Calculated properties

Ba<sub>4</sub>ScBi<sub>3</sub>O<sub>12</sub> (Im-3m); HSE; density of states within about 0.4 eV of the Fermi level 0.124 states/eV per atom
SmNi2B2C (I4/mmm), (100) surface, 5.4 Å film; GGA-PBEsol; density of states within about 0.2 eV of the Fermi level 1.812 states/eV per atom; spin polarisation near the Fermi level 81.29 %; largest spin moment on one atom 5.493 μB
Ti3Ir2Zn3 (P-62m), neutral Zn-on-Ti antisite, 24-atom cell, from the pure elements; HSE (remark: doubtful: it includes the strain energy of another functional's geometry); formation energy 1.21 eV
germanium(II) iodide (R-3m), 2D sheet, 2-layer stack; HISS; calculated smallest direct gap 3.189 eV; hole mass (harmonic mean over directions) 0.983 m_e; vs lab value: bulk GeI2 (P-3m1): band gap = 2.59 eV (optical measurement)
ordered HfS<sub>1.2</sub>Se<sub>0.8</sub> (C2/m), 2D sheet, thickness 1 layer; r2SCAN+D3(BJ); mean distance to the nearest neighbour 2.570 Å; height between the outermost atoms 3.287 Å; lattice constant a 3.694 Å; lattice constant b 31.86 Å
Ba<sub>5</sub>Nb<sub>4</sub>O<sub>15</sub> (P-3m1), Pd atom occupying a Nb lattice site (Pd<sub>Nb</sub>) (3-fold site), sublattice concentration 1/4; HSE; calculated widest gap near the Fermi level 1.820 eV; calculated gap between filled and empty levels 0.711 eV; net spin moment of the cell 1 μB; largest spin moment on one atom 0.251 μB; vs lab value: undoped Ba5Nb4O15 (P-3m1): band gap = 3.8 eV
CaF2-type nickel disilicide, Ta atom occupying a Ni lattice site (Ta<sub>Ni</sub>), sublattice concentration 1/8; TASK; density of states within about 0.4 eV of the Fermi level 0.296 states/eV per atom
TiCoGe (P31m), Mg substituting for Co, 1 in 9; GGA-PBEsol; lattice constant a 6.250 Å; lattice constant c 3.580 Å; mean distance from the doped site to its 12 nearest neighbours 2.760 Å; change in volume per atom 2.459 %
ordered Rb<sub>2</sub>S<sub>0.5</sub>Se<sub>0.5</sub> (P4/mmm); PET-OMat-S+D3(BJ) (machine-learned potential); elastic constant C44 5.80 GPa; Poisson's ratio (Hill average) 0.317; longitudinal speed of sound in a polycrystal 2.840 km/s; transverse speed of sound in a polycrystal 1.470 km/s; elastic Debye temperature 142.9 K
magnesium boronitride (P6<sub>3</sub>/mmc); HSE; calculated widest gap near the Fermi level 2.558 eV; calculated gap between filled and empty levels 2.558 eV
Ag<sub>4</sub>Cu (Cmcm), (1 0 0) slab, d<sub>slab</sub> = 5.9 Å; HSEsol; calculated band gap 0.00 eV
TaMo<sub>3</sub>Se<sub>7</sub>Te (P3m1), P atom occupying a Te lattice site (P<sub>Te</sub>), sublattice concentration 1/4; MS0 (remark: doubtful: the cells may differ in a second way, such as a distortion that only some of them made, so their differences needn't come from the stated change); density of states within about 0.4 eV of the Fermi level 0.313 states/eV per atom